Computed values

compound	space group	method	result	experiment
Ga5 In1 S6	Cm, No. 8	PET-MAD-S 1.6+D3(BJ) (machine-learned potential)	arithmetic mean of the Voigt and Reuss shear moduli 21.12 GPa; polycrystalline Young's modulus (Hill) 53.34 GPa; Poisson's ratio (Voigt–Reuss–Hill average) 0.263	-
CrB-type ThPt	-	MACE-MPA-0 (machine-learned potential)	arithmetic mean of the Voigt and Reuss shear moduli 21.60 GPa; polycrystalline Young's modulus (Hill) 60.97 GPa; Poisson's ratio (Voigt–Reuss–Hill average) 0.412; longitudinal sound velocity vl (polycrystalline) 3.157 km s⁻¹; shear sound speed (polycrystalline) 1.224 km s⁻¹; Debye characteristic temperature from elastic data 142.1 K	-
Cd1 Cu2 O4	I4₁/amd, No. 141	SevenNet-0 (machine-learned potential)	arithmetic mean of the Voigt and Reuss shear moduli 11.15 GPa; polycrystalline Young's modulus (Hill) 31.10 GPa; elastic stiffness constant C11 130.1 GPa; elastic stiffness constant C12 32.26 GPa; elastic stiffness constant C13 28.43 GPa; elastic stiffness constant C33 50.09 GPa	-
B1 Ba1 Ga1 H2 O3	P6₃/m, No. 176	SevenNet-l3i5+D3(BJ) (machine-learned potential)	arithmetic mean of the Voigt and Reuss shear moduli 23.84 GPa; polycrystalline Young's modulus (Hill) 64.47 GPa; elastic stiffness constant C11 105.0 GPa; elastic stiffness constant C12 68.99 GPa; elastic stiffness constant C13 52.95 GPa; elastic stiffness constant C33 97.30 GPa	-
As1 C1 Hf2 Zr1	R3m, No. 160	PET-MAD-S 1.6 (machine-learned potential)	arithmetic mean of the Voigt and Reuss shear moduli 63.15 GPa; polycrystalline Young's modulus (Hill) 161.8 GPa; elastic stiffness constant C11 198.6 GPa; elastic stiffness constant C12 57.87 GPa; elastic stiffness constant C13 92.77 GPa; elastic stiffness constant C33 240.2 GPa	-
cubic cesium lead trichloride	Pm3̄m, No. 221	DFT-PBE	arithmetic mean of the Voigt and Reuss shear moduli 9.37 GPa; polycrystalline Young's modulus (Hill) 24.60 GPa; elastic stiffness constant C11 49.30 GPa; elastic stiffness constant C12 8.12 GPa; elastic stiffness constant C44 5.18 GPa	shear modulus = 5.67 GPa (cubic perovskite, single crystal, 323 K, isotropic Hill average from single-crystal elastic constants, ultrasonic pulse), C44 = 5.04 GPa (by ultrasound)
Ge1 Hf1 O6 Zn2	R3, No. 146	MACE-MPA-0+D3(BJ) (machine-learned potential)	arithmetic mean of the Voigt and Reuss shear moduli 45.56 GPa; polycrystalline Young's modulus (Hill) 124.3 GPa; elastic stiffness constant C11 284.9 GPa; elastic stiffness constant C12 143.2 GPa; elastic stiffness constant C13 86.95 GPa; elastic stiffness constant C33 204.4 GPa	-
Ge1 Sc2 Se2 Te2	R3̄m, No. 166	SevenNet-l3i5 (machine-learned potential)	arithmetic mean of the Voigt and Reuss shear moduli 7.03 GPa; polycrystalline Young's modulus (Hill) 18.00 GPa; elastic stiffness constant C11 44.53 GPa; elastic stiffness constant C12 18.98 GPa; elastic stiffness constant C13 4.13 GPa; elastic stiffness constant C33 11.76 GPa	-
LaAs	F-43m	DFT (LDA)	arithmetic mean of the Voigt and Reuss shear moduli 3.51 GPa; polycrystalline Young's modulus (Hill) 10.28 GPa; energy relative to the rock-salt phase 607.1 meV per atom	-
As1 Ba2 Nb1 O6	P4/mmm, No. 123	MACE-MPA-0 (machine-learned potential)	arithmetic mean of the Voigt and Reuss shear moduli 62.80 GPa; polycrystalline Young's modulus (Hill) 159.4 GPa; elastic stiffness constant C11 229.1 GPa; elastic stiffness constant C12 72.10 GPa; elastic stiffness constant C13 75.61 GPa; elastic stiffness constant C33 150.5 GPa	-
TaC	F-43m	PET-OMat-S (machine-learned potential)	arithmetic mean of the Voigt and Reuss shear moduli 57.88 GPa; polycrystalline Young's modulus (Hill) 159.6 GPa; energy relative to the rock-salt phase 524.5 meV per atom	TaC (Fm-3m): shear modulus = 216 GPa (room-temperature experiment of Brown et al. 1966), Young's modulus = 560 GPa
As1 K1 Mg1	P4/nmm, No. 129	RPBE	arithmetic mean of the Voigt and Reuss shear moduli 16.85 GPa; polycrystalline Young's modulus (Hill) 40.68 GPa; elastic stiffness constant C11 60.45 GPa; elastic stiffness constant C12 7.31 GPa; elastic stiffness constant C13 12.49 GPa	-
Al1 Cu2 Ga1 O4	P3̄m1, No. 164	SevenNet-0 (machine-learned potential)	arithmetic mean of the Voigt and Reuss shear moduli 56.79 GPa; polycrystalline Young's modulus (Hill) 152.8 GPa; elastic stiffness constant C11 237.3 GPa; elastic stiffness constant C12 86.62 GPa; elastic stiffness constant C13 103.2 GPa; elastic stiffness constant C33 507.8 GPa	-
LaH2Cl	P6/mmm	DFT-PBE	arithmetic mean of the Voigt and Reuss shear moduli 14.39 GPa; polycrystalline Young's modulus (Hill) 39.05 GPa; elastic stiffness constant C11 91.26 GPa; elastic stiffness constant C12 26.34 GPa; elastic stiffness constant C13 2.95 GPa	-
Ge1 La2 O7 Si1	Cm, No. 8	SevenNet-0+D3(BJ) (machine-learned potential)	arithmetic mean of the Voigt and Reuss shear moduli 29.93 GPa; polycrystalline Young's modulus (Hill) 81.97 GPa; Poisson's ratio (Voigt–Reuss–Hill average) 0.369; longitudinal sound velocity vl (polycrystalline) 5.464 km s⁻¹; shear sound speed (polycrystalline) 2.487 km s⁻¹; Debye characteristic temperature from elastic data 336.2 K	-
ordered Sn₀.₁Si₀.₄Ge₀.₅	I4̄m2, No. 119	GFN1-xTB (tight binding)	arithmetic mean of the Voigt and Reuss shear moduli 33.36 GPa; polycrystalline Young's modulus (Hill) 86.98 GPa; elastic stiffness constant C11 124.7 GPa; elastic stiffness constant C12 40.37 GPa; elastic stiffness constant C13 57.26 GPa	-